Calculated properties

compound & space group & theory & remark & bulk modulus B [GPa] & experiment \\
\hline
BiSb3Te6 & P21/m, monoclinic & PET-MAD-S 1.6 (machine-learned potential) & - & 19 & BiSb3Te6 (alloy, R-3m): bulk modulus 39 GPa (ultrasonic pulse-echo) \\
CuPt4Fe3 & P4/mmm, tetragonal & PBEsol & - & 229 & - \\
In3Y2LaSe6 & C2/m, monoclinic & PBEsol & - & 41 & - \\
Pd4Ca3Sr & P4/mmm, tetragonal & MACE-MPA-0 (machine-learned potential) & - & 53 & - \\
La3ScO6 & R3 & MACE-MPA-0 (machine-learned potential) & - & 112 & - \\
Zn5RhY6 & Cmmm, orthorhombic & MACE-MPA-0 (machine-learned potential) & - & 63 & - \\
Fe5Pt4Ni7 & Pmmm & r²SCAN & - & 210 & - \\
FeBe4Si & F-43m, cubic & PBEsol & - & 182 & - \\
CuAg5 & Amm2, orthorhombic & MEAM (force field) & - & 117 & - \\
Sn3Pd12W & P4/mmm, tetragonal & PBEsol & - & 192 & - \\
PtK2RbO4 & I-4m2, tetragonal & MACE-MPA-0 (machine-learned potential) & - & 30 & - \\
LaYO3 (lanthanum yttrium oxide) & C2/m, monoclinic & HSE06 & - & 130 & - \\
PdYBC & P4/nmm, tetragonal & PBEsol & - & 167 & - \\
GaZnNO & Pmc21, orthorhombic & SevenNet-l3i5 (machine-learned potential) & - & 148 & - \\
In2CoSc3 & P4/mmm, tetragonal & PBEsol & - & 86 & - \\
Hg2MgSTeSe & P1, triclinic & HISS & - & 52 & - \\
Zn2Hg3Te5 & Imm2, orthorhombic & PET-OMAD-S (machine-learned potential) & - & 43 & - \\
Mg4CaSr5Ba6 & C2/m, monoclinic & PET-MAD-S 1.6 (machine-learned potential) & - & 11 & - \\
Ba3CaO4 & Pm-3m & rigid-ion Morse (force field) & - & 62 & - \\
Mn4Be3Si3O12Se & P-43n, cubic & HSE06 & not the ground state & 123 & - \\
ZrHf2N2 & R3m, rhombohedral & PET-OMat-S (machine-learned potential) & - & 177 & - \\
K2RbFrBr4 & P2/m, monoclinic & r²SCAN & - & 14 & - \\
BC2V6 & R-3 & PET-MAD-S 1.6 (machine-learned potential) & - & 199 & - \\
Cs2CuAuCl6 & I4/mmm & MACE-MPA-0 (machine-learned potential) & - & 14 & - \\
SnGaAg2Ba & P4/nmm, tetragonal & PET-MAD-S 1.6 (machine-learned potential) & - & 53 & - \\
ZnLaMg & P-62m, hexagonal & PBEsol & - & 48 & - \\
CoAg4Cu3 & P3m1 & EAM (force field) & - & 119 & - \\
CoNiAuAgSn4 & Cm & r²SCAN & - & 103 & - \\
Sr5S4Se & C2/m, monoclinic & MACE-MPA-0 (machine-learned potential) & - & 46 & - \\
CuAgO2 & I4122 & PBEsol & - & 142 & CuAgO2 (C2/m): bulk modulus 118.2 GPa (high-pressure X-ray powder diffraction to 36 GPa) \\
Al3MnBa & Pm-3m, cubic & PET-OMat-S (machine-learned potential) & - & 64 & - \\
Co2Hf3Ge3 & Cmcm, orthorhombic & SevenNet-0 (machine-learned potential) & - & 165 & - \\